{"compound": "CaNiH3BP2O10", "space_group": "C2/c, monoclinic", "method": "r2SCAN+U", "net magnetic moment μ [μ_B/atom]": 0.00}
{"compound": "BiFeIn2O6", "space_group": "R3", "method": "r2SCAN+U", "net magnetic moment μ [μ_B/atom]": 0.00}
{"compound": "Li3FeN2", "space_group": "Ibam, orthorhombic", "method": "DFT-r2SCAN", "net magnetic moment μ [μ_B/atom]": 0.00}
{"compound": "6H-Ba3CaIr2O9", "space_group": "C2/c, monoclinic", "method": "DFT-r2SCAN", "net magnetic moment μ [μ_B/atom]": 0.00}
{"compound": "salesite (Cu(IO3)(OH))", "method": "r2SCAN+rVV10", "net magnetic moment μ [μ_B/atom]": 0.00}
{"compound": "Tl2MnF5·H2O", "space_group": "Cmcm, orthorhombic", "method": "r2SCAN+U+rVV10", "net magnetic moment μ [μ_B/atom]": 0.00}
{"compound": "ZnMn(CO3)2", "space_group": "R-3", "method": "r2SCAN+U", "net magnetic moment μ [μ_B/atom]": 0.00}
{"compound": "Nb3O5", "space_group": "Cc, monoclinic", "method": "DFT-r2SCAN", "net magnetic moment μ [μ_B/atom]": 0.00}
{"compound": "CeNiC2", "space_group": "Amm2, orthorhombic", "method": "DFT-r2SCAN", "net magnetic moment μ [μ_B/atom]": 0.00}
{"compound": "KNaEuNbO5", "space_group": "P4/nmm, tetragonal", "method": "DFT-r2SCAN", "net magnetic moment μ [μ_B/atom]": 0.00}
{"compound": "ZnMnTi2O6", "space_group": "R3, rhombohedral", "method": "r2SCAN+U", "net magnetic moment μ [μ_B/atom]": 0.00}
{"compound": "ZnFeAlO4", "space_group": "Imma, orthorhombic", "method": "r2SCAN+U", "net magnetic moment μ [μ_B/atom]": 0.00}
{"compound": "Cu2NiO4", "space_group": "I4_1/a, tetragonal", "method": "r2SCAN+U", "net magnetic moment μ [μ_B/atom]": 0.00}
{"compound": "LiCa3RuO6", "space_group": "R-3c, rhombohedral", "method": "DFT-r2SCAN", "net magnetic moment μ [μ_B/atom]": 0.00}
{"compound": "LiCoPO4", "space_group": "C2/c, monoclinic", "method": "r2SCAN+U", "net magnetic moment μ [μ_B/atom]": 0.00, "expt.": "LiCoPO4 (olivine, orthorhombic, Pnma): saturation moment per atom = 0.5143 μB (along b, pulsed-field magnetization)"}
{"compound": "SrCu2(BO3)2", "space_group": "I4/mcm, tetragonal", "method": "DFT-r2SCAN", "net magnetic moment μ [μ_B/atom]": 0.00}